{"formula": "Zr2Si", "sg": "I4/mcm", "measured": "volume 19.29 Å³/atom (diffraction)", "xc": "DFT (LDA)", "mean atomic volume [A^3/atom]": 19}
{"formula": "tetragonal Mo2Ti", "sg": "I4/mmm, tetragonal", "xc": "PET-MAD-S 1.6 (machine-learned potential)", "mean atomic volume [A^3/atom]": 16}
{"formula": "alpha-CTa2", "sg": "P-3m1, trigonal", "case": "[0001] axis strained uniaxially by +1%", "measured": "unstrained CTa2 (P-3m1): volume 13.77 Å³/atom (293 K, diffraction)", "xc": "DFT-PBE", "mean atomic volume [A^3/atom]": 14}
{"formula": "hcp Y", "case": "under biaxial strain of +1.5% in the (0001) plane", "measured": "unstrained Y (P63/mmc): volume 33.01 Å³/atom (diffraction)", "xc": "MEAM (force field)", "mean atomic volume [A^3/atom]": 34}
{"formula": "B32 AlLi", "case": "under biaxial strain of +1% in the (001) plane", "xc": "PET-OMat-S (machine-learned potential)", "mean atomic volume [A^3/atom]": 16}
{"formula": "rock-salt RbF", "sg": "Fm-3m", "measured": "volume 22.43 Å³/atom (diffraction)", "xc": "DFT-PBE", "mean atomic volume [A^3/atom]": 24}
{"formula": "hexagonal ordered Mg0.5Zn0.5O", "sg": "P-6m2, hexagonal", "case": "under biaxial strain of -2% in the (0001) plane", "xc": "PET-MAD-S 1.6 (machine-learned potential)", "mean atomic volume [A^3/atom]": 11}
{"formula": "rhombohedral AgCuSn", "sg": "R3m, rhombohedral", "xc": "DFT-PBE", "mean atomic volume [A^3/atom]": 19}
{"formula": "B2 RuSc", "case": "under biaxial strain of +1% in the (001) plane", "measured": "unstrained RuSc (Pm-3m): volume 16.43 Å³/atom (diffraction)", "xc": "PET-MAD-S 1.6 (machine-learned potential)", "mean atomic volume [A^3/atom]": 17}
{"formula": "zinc-blende BP", "case": "[110] axis strained uniaxially by -1%", "measured": "unstrained BP (F-43m): volume 11.77 Å³/atom (diffraction)", "xc": "PET-MAD-S 1.6 (machine-learned potential)", "mean atomic volume [A^3/atom]": 12}
{"formula": "O3-NaO2Rh", "sg": "R-3m, rhombohedral", "measured": "volume 10.75 Å³/atom (diffraction)", "xc": "revPBE", "mean atomic volume [A^3/atom]": 12}
{"formula": "zinc-blende AsB", "measured": "volume 13.63 Å³/atom (diffraction)", "xc": "DFT-PBEsol", "mean atomic volume [A^3/atom]": 14}
{"formula": "zinc-blende CdSe", "sg": "F-43m", "measured": "CdSe (P63mc): volume 28.05 Å³/atom (diffraction)", "xc": "DFT-r2SCAN", "mean atomic volume [A^3/atom]": 29}
{"formula": "tetragonal O4SnZr", "sg": "I41/amd, tetragonal", "xc": "PET-OMAD-S (machine-learned potential)", "mean atomic volume [A^3/atom]": 13}
{"formula": "zinc-blende HgSe", "measured": "volume 28.07 Å³/atom (diffraction)", "xc": "revPBE+D3", "mean atomic volume [A^3/atom]": 28}
{"formula": "cubic LuPd2Sn", "sg": "Fm-3m, cubic", "measured": "volume 18.34 Å³/atom (diffraction)", "xc": "DFT (LDA)", "mean atomic volume [A^3/atom]": 18}
{"formula": "trigonal Al2GaN3", "sg": "P-3m1, trigonal", "xc": "PET-MAD-S 1.6 (machine-learned potential)", "mean atomic volume [A^3/atom]": 9}
{"formula": "β-cristobalite O2Si", "sg": "I-42d, tetragonal", "measured": "O2Si (P3221): volume 13.03 Å³/atom (diffraction)", "xc": "Vashishta (force field)", "mean atomic volume [A^3/atom]": 15}
{"formula": "rock-salt PbSe", "sg": "Fm-3m, cubic", "case": "under biaxial strain of -0.8% in the (001) plane", "measured": "unstrained PbSe (Fm-3m): volume 28.45 Å³/atom (120 K, diffraction)", "xc": "GFN1-xTB (tight binding)", "mean atomic volume [A^3/atom]": 26}
{"formula": "LaAuGe", "sg": "P63mc", "case": "-0.75% biaxial strain in the (0001) plane", "measured": "unstrained LaAuGe (P63mc): volume 23.45 Å³/atom (diffraction)", "xc": "DFT-r2SCAN", "mean atomic volume [A^3/atom]": 24}
{"formula": "CaC2-I", "sg": "I4/mmm", "case": "at 10 GPa", "measured": "CaC2 (P-1) at ambient pressure: volume 16.32 Å³/atom (diffraction)", "xc": "DFT-PBEsol", "mean atomic volume [A^3/atom]": 14}
{"formula": "trigonal Al2N3Sc", "sg": "P3m1, trigonal", "xc": "DFT-PBE", "mean atomic volume [A^3/atom]": 12}
{"formula": "cubic SeZn", "case": "under biaxial strain of +1% in the (001) plane", "measured": "unstrained SeZn (F-43m): volume 22.76 Å³/atom (diffraction)", "xc": "MACE-MPA-0 (machine-learned potential)", "mean atomic volume [A^3/atom]": 24}
{"formula": "SbAl2P2As", "sg": "P3m1", "xc": "PET-MAD-S 1.6 (machine-learned potential)", "mean atomic volume [A^3/atom]": 25}
{"formula": "half-Heusler GeHfPt", "xc": "DFT (LDA)", "mean atomic volume [A^3/atom]": 19}
{"formula": "cubic Ni3Si", "sg": "Pm-3m, cubic", "xc": "DFT-PBEsol", "mean atomic volume [A^3/atom]": 10}
{"formula": "SiC", "sg": "P-6m2", "measured": "SiC (51-layer polytype, R3m): volume 10.34 Å³/atom (diffraction)", "xc": "PET-OMat-S (machine-learned potential)", "mean atomic volume [A^3/atom]": 9}
{"formula": "Li3Sb", "sg": "Fm-3m", "case": "at 1.5 GPa", "measured": "Li3Sb (Fm-3m) at ambient pressure: volume 17.64 Å³/atom (diffraction)", "xc": "SCAN", "mean atomic volume [A^3/atom]": 17}
{"formula": "cubic Na2S", "case": "P = 3 GPa", "measured": "Na2S (Fm-3m) at ambient pressure: volume 23.39 Å³/atom (diffraction)", "xc": "DFT-PBEsol", "mean atomic volume [A^3/atom]": 21}
{"formula": "cubic ordered Mg0.75Hg0.25Se", "sg": "P-43m, cubic", "xc": "DFT (LDA)", "mean atomic volume [A^3/atom]": 26}
{"formula": "tetragonal Al2NiRh", "sg": "P4/mmm, tetragonal", "xc": "MACE-MPA-0 (machine-learned potential)", "mean atomic volume [A^3/atom]": 13}
{"formula": "ZnO", "sg": "F-43m", "case": "-3% uniaxial strain along [111]", "measured": "unstrained ZnO (P63mc): volume 11.90 Å³/atom (293 K, diffraction)", "xc": "Tersoff (force field)", "mean atomic volume [A^3/atom]": 12}